HSE06 hybrid DFT run on Zn2Ge2P2SbAs in P1, +0.8% biaxial strain in the (001) plane finished: atomic volume = 22.9 Å³ per atom
r2SCAN meta-GGA run on InScS₂ in No. 166 finished: atomic volume = 22.7 Å³ per atom
r2SCAN+D3(BJ)-ATM run on Ta₂SrO₆ in No. 12 finished: atomic volume = 14.6 Å³ per atom [measured: Ta2SrO6 (Pnma): volume 13.12 Å³/atom (diffraction)]
r2SCAN meta-GGA run on MgPtSi in P4/nmm finished: atomic volume = 17.1 Å³ per atom
PET-OMat-S (machine-learned potential) run on CsCdP in P63/mmc finished: atomic volume = 33.8 Å³ per atom
SCAN run on MgSiO₃ in No. 155, P = 4 GPa finished: atomic volume = 8.4 Å³ per atom [measured: MgSiO3 (Pbca) at ambient pressure: volume 10.41 Å³/atom (diffraction)]
vdW-DF3-opt1 run on Ge₇C in No. 8 finished: atomic volume = 19.8 Å³ per atom
SevenNet-l3i5 (machine-learned potential) run on PbRb₂F₂Cl₂ in No. 139 finished: atomic volume = 29.3 Å³ per atom
HSE06 hybrid DFT run on NbTiZrN₃ in No. 156 finished: atomic volume = 10.6 Å³ per atom
PET-OMat-S (machine-learned potential) run on IrYP₂ in No. 119 finished: atomic volume = 18.4 Å³ per atom
DFT (PBEsol) run on RuNaF₆ in No. 148, -0.5% biaxial strain parallel to (0001) (remark: doubtful: it relaxed to a cell whose proportions differ from the given one's by over 8%) finished: atomic volume = 16.6 Å³ per atom
PET-OMAD-S+D3(BJ) (machine-learned potential) run on GaCdAsS in No. 160, +1% biaxial strain parallel to (0001) finished: atomic volume = 23.2 Å³ per atom
PET-OMat-S (machine-learned potential) run on PdZnTi₄ in No. 65 finished: atomic volume = 16.3 Å³ per atom
HSE06 hybrid DFT run on CaMgAgLa in Imm2 finished: atomic volume = 29.1 Å³ per atom
r2SCANh run on AlBP₂ in No. 160 finished: atomic volume = 15.9 Å³ per atom
DFT-LDA run on RbPBr₆ in No. 12 (remark: doubtful: it relaxed to a cell whose proportions differ from the given one's by over 8%) finished: atomic volume = 30.5 Å³ per atom